Calculated properties

Al₂Ga₄PAs₅ [P3m1], indium-for-gallium substitution (In_{Ga}) (site 4 of 4), on 1 of 12 sublattice sites; GLLB-SC; calculated largest spacing between adjacent energy levels near the Fermi level: 1.397 eV; calculated energy gap between occupied and unoccupied states: 1.397 eV
In5AlAs4P2 [Pmm2]; vdW-DF-C09; calculated largest spacing between adjacent energy levels near the Fermi level: 0.277 eV; calculated energy gap between occupied and unoccupied states: 0.277 eV
GaInSeTe [P1], bromine-for-tellurium substitution (Br_{Te}) (site 1 of 2), on 1 of 8 sublattice sites; PBE+D3(BJ); calculated largest spacing between adjacent energy levels near the Fermi level: 0.308 eV; calculated energy gap between occupied and unoccupied states: 0.000 eV
As (arsenic), nanosheet; r2SCAN (remark: doubtful: the cell's symmetry or starting geometry may have kept it from a lower structure); calculated largest spacing between adjacent energy levels near the Fermi level: 0.427 eV; calculated energy gap between occupied and unoccupied states: 0.427 eV
ZnCdSSe [R3m]; PBEsol; calculated largest spacing between adjacent energy levels near the Fermi level: 0.514 eV; calculated energy gap between occupied and unoccupied states: 0.514 eV [observed: Cd0.5Zn0.5S0.5Se0.5 (wurtzite, P63mc): band gap 2.43 eV (film, 300 K, optical transmission)]
Sn₃HfO₈ [C222]; r2SCAN+rVV10; calculated largest spacing between adjacent energy levels near the Fermi level: 3.129 eV; calculated energy gap between occupied and unoccupied states: 3.129 eV
Ge4SSe2Te [Pm], I substituting for Te, 1 in 4; r2SCAN; calculated largest spacing between adjacent energy levels near the Fermi level: 0.497 eV; calculated energy gap between occupied and unoccupied states: 0.000 eV
GaB5As6 [Pmm2], neutral B-on-As antisite (site 3 of 4), 24-atom cell; r2SCAN; calculated largest spacing between adjacent energy levels near the Fermi level: 0.499 eV; calculated energy gap between occupied and unoccupied states: 0.000 eV
MgPbSSe [Cm], Cl substituting for S, under -1.6% of biaxial strain in the (11-20) plane, 25% Cl; PBEsol; calculated largest spacing between adjacent energy levels near the Fermi level: 0.573 eV; calculated energy gap between occupied and unoccupied states: 0.000 eV
C₃Si₂ [R3m], neutral vacant carbon site (Va_{C}) (site 1 of 6), supercell of 40 atoms; PBEsol; calculated largest spacing between adjacent energy levels near the Fermi level: 0.202 eV; calculated energy gap between occupied and unoccupied states: 0.202 eV
Ge₂As₂Te₅ [P3̄m1], neutral germanium-on-arsenic antisite (Ge_{As}), supercell of 36 atoms; PBEsol0; calculated largest spacing between adjacent energy levels near the Fermi level: 0.379 eV; calculated energy gap between occupied and unoccupied states: 0.000 eV
Zr₂Ba₃O₇ [I4/mmm], fluorine-for-oxygen substitution (F_{O}) (site 3 of 3), on 1 of 14 sublattice sites; PBEsol; calculated largest spacing between adjacent energy levels near the Fermi level: 3.328 eV; calculated energy gap between occupied and unoccupied states: 0.000 eV
GeSi3O8 [C2]; HSE06@PBE; calculated largest spacing between adjacent energy levels near the Fermi level: 6.831 eV; calculated energy gap between occupied and unoccupied states: 6.831 eV
SnSr₂S₄ [Ama2], lead-for-tin substitution (Pb_{Sn}), on 1 of 4 sublattice sites; PBE0; calculated largest spacing between adjacent energy levels near the Fermi level: 3.547 eV; calculated energy gap between occupied and unoccupied states: 3.547 eV
YAl3N4 [P3m1], C substituting for N (site 2 of 4), 1 in 16; PBEsol; calculated largest spacing between adjacent energy levels near the Fermi level: 1.540 eV; calculated energy gap between occupied and unoccupied states: 0.058 eV
In₄P₃Sb [P4̄3m], neutral vacant indium site (Va_{In}), supercell of 32 atoms; PBE0 (remark: doubtful); calculated largest spacing between adjacent energy levels near the Fermi level: 0.938 eV; calculated energy gap between occupied and unoccupied states: 0.938 eV
Hf₂GeSiO₈ [C2], niobium-for-hafnium substitution (Nb_{Hf}) (site 2 of 2), on 1 of 4 sublattice sites; r2SCAN; calculated largest spacing between adjacent energy levels near the Fermi level: 2.613 eV; calculated energy gap between occupied and unoccupied states: 1.603 eV
LaNbO4 [I41/a]; WC; calculated largest spacing between adjacent energy levels near the Fermi level: 3.957 eV; calculated energy gap between occupied and unoccupied states: 3.957 eV [observed: LaNbO4 (monoclinic fergusonite, C2/c): band gap 4.35 eV (powder, UV-vis diffuse reflectance)]
Cd₈S₇Se [Cmmm]; HSE06; calculated largest spacing between adjacent energy levels near the Fermi level: 0.874 eV; calculated energy gap between occupied and unoccupied states: 0.874 eV
sapphire (aluminum(III) oxide), gallium-for-aluminum substitution (Ga_{Al}), on 1 of 16 sublattice sites; PBE0@PBE; calculated largest spacing between adjacent energy levels near the Fermi level: 8.425 eV; calculated energy gap between occupied and unoccupied states: 8.425 eV [observed: undoped Al2O3 (corundum (alpha), R-3c): optical gap 8.8 eV (300 K, optical spectroscopy)]
Cd₂SSe [R3m], fluorine-for-sulfur substitution (F_{S}), on 1 of 7 sublattice sites; PBE; calculated largest spacing between adjacent energy levels near the Fermi level: 0.510 eV; calculated energy gap between occupied and unoccupied states: 0.000 eV
ZnCd₂MgS₄ [Pm], chlorine-for-sulfur substitution (Cl_{S}) (next to 1 Cd, 2 Mg and 1 Zn), doped with 25% Cl, biaxially strained by -1.2% in the (001) plane ({10-10} in parent hexagonal indices); r2SCAN; calculated largest spacing between adjacent energy levels near the Fermi level: 1.081 eV; calculated energy gap between occupied and unoccupied states: 0.000 eV
demicheleite-(Br) (bismuth thiobromide), neutral sulfur-on-bromine antisite (S_{Br}), supercell of 24 atoms; r2SCAN+D3(BJ); calculated largest spacing between adjacent energy levels near the Fermi level: 1.327 eV [observed: undoped BiSBr (SbSI type, Pnma): band gap 1.88 eV]
Al3PAs2 [Imm2], neutral As vacancy, 30-atom cell; HSE06; calculated largest spacing between adjacent energy levels near the Fermi level: 0.938 eV; calculated energy gap between occupied and unoccupied states: 0.414 eV; net spin magnetisation per cell: 1 μB; largest atomic spin magnetic moment: 0.064 μB